Calculated properties

With DFT-PBEsol, we obtain for MnCoAl2(110) surface (#123) (5.9 Å film) a work function Φ of 4.78 eV.
Calculations on MnFe2(0001) surface (#164) (9.5 Å film) with DFT-PBE (remark: doubtful) yield a work function Φ of 3.66 eV.
Calculations on Ru2FeSi(110) surface (#225) (4.2 Å film) with DFT-r2SCAN (remark: doubtful) yield a work function Φ of 4.67 eV.
Calculations on a (0001) film of Sb (antimony) (about 15 Å thick, with Bi for the outermost Sb) with DFT-PBEsol yield a work function Φ of 3.71 eV.
With DFT (LDA), we obtain for the (10-10) surface of HfN (P63/mmc) (5.4 Å film) a work function Φ of 3.47 eV. In experiments on HfN (Fm-3m), the work function is 3.7 eV.
With DFT-PBEsol, we obtain for CuZn(10-10) surface (#166) (3.8 Å film) a work function Φ of 4.35 eV.
With optB88-vdW, we obtain for alpha-titanium(0001) surface (#194) (15.8 Å film) a work function Φ of 4.67 eV. When it is measured, the work function is 4.45 eV ((0001) face).
With DFT (LDA), we obtain for tetragonal tungsten disilicide(001) surface (7.9 Å film) a work function Φ of 4.68 eV. As measured, WSi2 (I4/mmm) has a work function of 4.7 eV (300 K).
With DFT-PBEsol, we obtain for NiCu(11-20) surface (#187) (4.9 Å film) a work function Φ of 4.58 eV.
With DFT-PBEsol, we obtain for ordered TiSi0.5Ge0.5(010) surface (#12) (7.3 Å film) a work function Φ of 4.04 eV.
Calculations on L12-ordered Au3Cu(111) surface (4.6 Å film) with DFT-PBEsol yield a work function Φ of 5.25 eV.
Calculations on ordered Ta0.5Nb0.5N(10-10) surface (#164) (5.0 Å film) with DFT-PBEsol yield a work function Φ of 4.42 eV.